GdCoNi4 [Cmmm], +1.5% uniaxial strain along [100], other dimensions held; WC; average DOS within approximately ±0.2 eV of the Fermi level 1.199 states/eV per atom; spin polarization around the Fermi energy -53.52 %; maximum site-projected spin moment 6.853 Bohr magnetons
19H-SiC [P3m1], +3% uniaxial strain along [0001]; GFN1-xTB (tight binding); average electron effective mass 0.62 m₀; vs expt.: unstrained SiC (phase not stated): electron mass = 0.6 m_e (mean value)
Zr$_{3}$HfO$_{8}$ [Pmm2], +1% biaxial strain in the (001) plane; vdW-DF-cx (remark: doubtful); orientationally averaged effective hole mass (harmonic average) 1.449 m₀
cotunnite-type CaH2 [Pnma]; PET-OMAD-S (machine-learned potential); atomic volume 11 Å³/atom; vs expt.: volume = 11.98 Å³/atom (diffraction)
AlInP$_{2}$ [P$\bar{4}$m2], -2% uniaxial strain along [001]; DFT-PBEsol; average transverse strain 0.707 %
MnMg$_{3}$O$_{4}$ [Pm$\bar{3}$m], -2% biaxial strain in the (001) plane; DFT-PBEsol; magnetic moment per atom 0.0 μ_B/atom
Mn2Sb [P4/nmm], spins alternating (110) planes; DFT-PBE; magnetic moment per atom 0.5 μ_B/atom; vs expt.: Mn2Sb (Cu2Sb (C38) type, P4/nmm): saturation moment per atom = 0.624 μB (extrapolated to 0 K, magnetization)
H$_{2}$Mg$_{2}$SiO$_{5}$ [Imm2], +1% biaxial strain in the (001) plane; MACE-MPA-0+D3(BJ) (machine-learned potential); atomic volume 12 Å³/atom
Ru$_{3}$Mo [P6$_{3}$/mmc], +3% biaxial strain in the (0001) plane; LDA (VWN); average DOS within approximately ±0.2 eV of the Fermi level 0.994 states/eV per atom
Sr$_{2}$AlTaO$_{6}$ (strontium aluminum tantalate) [C2/m], +1.5% uniaxial strain along [010]; DFT-PBE; strain energy E$_{s}$ 2.388 meV atom⁻¹; uniaxial tensile stress (negative in compression) 4.113 GPa
delafossite copper aluminum dioxide [R$\bar{3}$m]; DFT-PBE; calculated smallest direct gap 2.605 eV
CuSe [Cmcm], +2.25% uniaxial strain along [001], other dimensions held; DFT-PBE; average DOS within approximately ±0.4 eV of the Fermi level 0.374 states/eV per atom; strain energy E$_{s}$ 3.026 meV atom⁻¹; uniaxial tensile stress (negative in compression) 2.196 GPa
Hf$_{2}$PbBaO$_{6}$ [Pmm2]; MACE-MPA-0+D3(BJ) (machine-learned potential); G$_{H}$ 84.11 GPa; VRH-averaged elastic modulus E 214.9 GPa; Poisson's ratio (Voigt–Reuss–Hill average) 0.277; longitudinal sound velocity v$_{l}$ (polycrystalline) 5.471 km s⁻¹; transverse acoustic velocity v$_{T}$ in polycrystalline form 3.037 km s⁻¹; elastic Debye temperature θ$_{D}$ 412.8 K
Be$_{4}$I$_{5}$Br$_{3}$ [P1], at 1.5 GPa; r2SCAN+D3(BJ); d$_{max}$ from Be to its first coordination shell 2.403 angstrom; (V − V$_{0}$)/V$_{0}$ -10.74 %
InOBr [Pmmn], +4.5% uniaxial strain along [010], other dimensions held; PBE+D3(BJ); nearest-neighbor distance averaged over all atoms 2.382 angstrom; minimum first-shell coordination distance d$_{min}$ of In 2.226 angstrom; d$_{max}$ from In to its first coordination shell 2.248 angstrom
TaAs [I41md], +3% biaxial strain in the (110) plane, other dimensions held; DFT-PBEsol; lowest ω$_{opt}$(Γ) (< 0 if imaginary) 112.6 cm-1
Ti3PtSi4 [Pm], -3% uniaxial strain along [001]; MACE-MPA-0 (machine-learned potential); strain energy E$_{s}$ 2.781 meV atom⁻¹; uniaxial tensile stress (negative in compression) -2.074 GPa
A7 elemental antimony, +2.4% biaxial strain in the (0001) plane; DFT-r2SCAN; atomic volume 32 Å³/atom; vs expt.: unstrained Sb (R-3m): volume = 29.96 Å³/atom (4 K, diffraction)
Mn$_{2}$SeTe [P$\bar{6}$m2]; DFT-PBEsol; maximum site-projected spin moment 3.883 Bohr magnetons
NiIrTi$_{2}$Si$_{2}$ [Pmn2$_{1}$], +1.5% biaxial strain in the (100) plane; DFT-r2SCAN; average DOS within approximately ±0.4 eV of the Fermi level 0.608 states/eV per atom; strain energy E$_{s}$ 5.670 meV atom⁻¹; mean biaxial stress (tension positive) 4.434 GPa
ZnSn$_{2}$Te$_{3}$ [P$\bar{3}$m1]; PET-MAD-S 1.6 (machine-learned potential); lowest ω$_{opt}$(Γ) (< 0 if imaginary) -52.18 cm-1
NbSSe [P$\bar{6}$m2]; GFN1-xTB (tight binding); average DOS within approximately ±0.2 eV of the Fermi level 1.505 states/eV per atom
YScAl2O6 [P-3m1], -1.2% biaxial strain in the (10-10) plane; mBJ; calculated bandgap 5.5 eV
AuSr$_{2}$P [Cmcm]; DFT-PBEsol; heat of formation -0.8 eV/atom